Calculated properties

Ta3CP2 (R32) | r²SCAN | volume 14 Å³ per atom
luzonite-type InGa3P4 | GW (G₀W₀@PBE) | calculated band gap 1.9 eV
K2MnS2 (Ibam) | PBEsol | lattice constant a 6.795 Å | lattice constant b 12.54 Å | lattice constant c 6.177 Å [experiment: a = 6.932, b = 12.636, c = 6.179 Å (diffraction, on the paper's own axes)]
iron aluminum fluoride (FeAlF5) (Immm), (100) face, 7.2 Å film | vdW-DF-C09 | electron affinity 4.7 eV
ScGe2SbTe5 (P3m1), neutral Sc-on-Sb antisite defect, 36-atom cell | PBEsol0 | calculated widest gap near the Fermi level 1.587 eV | calculated gap between filled and empty levels 1.587 eV
Pb2SSe (110) (P2/m), 3.7 Å film | LDA (remark: doubtful: it includes the strain energy of another functional's geometry) | surface energy 0.7 J/m²
3R-niobium disulphide, 2D form, 1 layer | LDA | work function 6.3 eV
iron pyrite (FeS2), Ir substituting for Fe, 1 in 8 | PBE | substitution energy 0.6 eV
CdZnGeO4 (Pmma) | PBEsol | energy of formation -1.5 eV per atom
BaCu (P63/mmc) | PBE | lattice constant a 4.470 Å | lattice constant c 16.70 Å [experiment: a = 4.499, c = 16.25 Å]
NaLi2N3C3O3 (Cm) | MACE-MPA-0 (machine-learned potential) | energy of formation -1.1 eV per atom
K2Be2AsP (11-20) (P-6m2), 5.7 Å film | PBEsol | electron affinity 2.5 eV